Computed values

With r²SCAN+rVV10, we obtain for CoBiS3 in C2/m an E_form of -0.39 eV per atom. With DFT-r2SCAN, we obtain for In2O2Te in I4/mmm, No. 139 a density of electronic states g(E) within roughly 0.2 eV on either side of the Fermi level of 0.184 states/eV per atom. Calculations on MoZrW2C4 in P2/m, No. 10 with r²SCAN+SOC yield a density of electronic states g(E) within roughly 0.2 eV on either side of the Fermi level of 0.448 states/eV per atom. With DFT-PBEsol, we obtain for CaTiH6 in R-3m, No. 166 (remark: doubtful: it relaxed to a cell whose proportions differ from the given one's by over 8%) a min. optical phonon freq. at Γ (imag. as negative) of -888.0 cm-1. With SevenNet-l3i5 (machine-learned potential), we obtain for GdNbSe4 in C2/c, No. 15 a cell volume per atom of 25.6 A^3/atom. With DFT-PBEsol, we obtain for wurtzite HgS in P63mc a bulk elastic modulus of 60 GPa. As measured, HgS (cinnabar, P3121) has a bulk modulus of 19.4 GPa (diamond-anvil powder XRD). With HSEsol, we obtain for Ca4Hf3TiO11 in Pm, No. 6 (same cell size and shape as Sr4Hf3TiO11) a theoretical direct band gap of 1.175 eV. Calculations on Sn2TiO4 in P42/mbc (+1.5% biaxial strain in the (001) plane) with DFT-r2SCAN yield a reciprocal of the direction-averaged inverse hole effective mass of 0.931 m0, an elastic strain energy of 2.759 meV atom⁻¹ and an average of the two in-plane principal stresses (tension taken as positive) of 2.168 GPa. With DFT-r2SCAN, we obtain for Hf4Co3Au in Pm, No. 6 an E_form of -0.31 eV per atom. Calculations on BaPdS2 in Cmcm, No. 63 (-2% isotropic strain within the (001) plane) with rSCAN yield a theoretical E_g of 0.72 eV. With AM05, we obtain for wurtzite CdO in P63mc (+2% uniaxial strain along [11-20]) (remark: without LO-TO splitting) a maximum zone-center phonon frequency (no LO-TO splitting) of 423 cm-1. Measurements on unstrained CdO (rocksalt, Fm-3m) find a highest zone-centre phonon of 262 cm⁻¹ (infrared measurements). With PET-MAD-S 1.6 (machine-learned potential), we obtain for KSnAs in P63mc, No. 186 (+1% isotropic strain within the (10-10) plane) an elastic strain energy of 1.077 meV atom⁻¹ and an average of the two in-plane principal stresses (tension taken as positive) of 0.532 GPa. Calculations on AuBiOS in Cmme with GAM yield an optical reflectivity at a wavelength of 589 nm of 34.45 %, a real part of the complex refractive index at 589 nm of 3.665, an imaginary refractive index (589 nm) of 0.776, a real part of the complex refractive index at 193 nm of 1.532 and an imaginary refractive index (193 nm) of 1.998. Calculations on KCuMnCl6 in P312, No. 149 with DFT-r2SCAN (remark: doubtful) yield a magnetic moment of 0.57 μ_B/atom. With DFT (LDA), we obtain for AlB2-type uranium disilicide a min. optical phonon freq. at Γ (imag. as negative) of 192.2 cm-1. With DFT-r2SCAN, we obtain for Zn3Hg2S4Se in I-4m2, No. 119 an effective mass of electrons of 0.11 m0.